DFT results

| formula | space group | case | measured | method | volume per atom [Å3/atom] |
|---|---|---|---|---|---|
| SmAgS₂ | R3̄m | - | - | vdW-DF-cx | 21.3 |
| Rb3AlO3 | C2/m | - | - | r2SCAN+rVV10 | 19.0 |
| Cs₃NbO₂(O₂)₂ | C2 | - | - | r2SCAN | 22.1 |
| Mg₂RuCuAs₂ | P4/nmm | nonmagnetic calculation | - | r2SCAN+rVV10 | 16.7 |
| MgTa₂O₄ | Pmma | nonmagnetic calculation | - | r2SCAN | 11.0 |
| CsHgBO₃ | P6̄ | - | - | r2SCAN+rVV10 | 19.2 |
| Ni₃Se₄ | Fd3̄m | - | Ni3Se4 (C2/m): volume 16.79 Å³/atom (diffraction) | r2SCAN | 17.6 |
| CoBC4N4 | P42/mmc | - | - | r2SCAN | 26.8 |
| EuIn₂As₂ | P6₃/mmc | - | volume 27.42 Å³/atom (90 K, diffraction) | r2SCAN+rVV10 | 27.3 |
| NaLaO₂ | C2/m | - | - | r2SCAN | 16.4 |
| Sr₂CoO₂Br₂ | I4/mmm | - | - | r2SCAN+U+rVV10 | 19.4 |
| TaNF | P2₁/c | - | - | r2SCAN | 11.4 |
| Na₄OCl₂ | I4/mmm | - | - | r2SCAN+rVV10 | 19.0 |
| Re₃As₇ | Im3̄m | - | volume 16.55 Å³/atom (diffraction) | PBE | 17.3 |
| ThGeF₈ | Cmcm | - | - | r2SCAN+rVV10 | 13.5 |
| NaLaS2 | Cmmm | - | - | HSE06 | 25.3 |
| CsTcCl3 | P63/mmc | - | - | r2SCAN+rVV10 | 25.2 |
| Li₃BiF₆ | Cc | - | - | r2SCAN | 10.3 |
| La₃AgGeS₇ | P6₃ | - | - | HSE06 | 23.2 |
| CsRb₂Au₃Te₃ | R3̄c | - | - | r2SCAN+rVV10 | 36.7 |
| Na₂PdH₃ | P4/mmm | - | - | HSE06 | 15.9 |
| BaMgAu | Pnma | - | - | PBE | 29.9 |
| Gd₂MgPd₂ | P4/mbm | - | - | r2SCAN | 22.7 |
| InI | Cmcm | - | volume 37.35 Å³/atom (diffraction) | r2SCAN+rVV10 | 36.0 |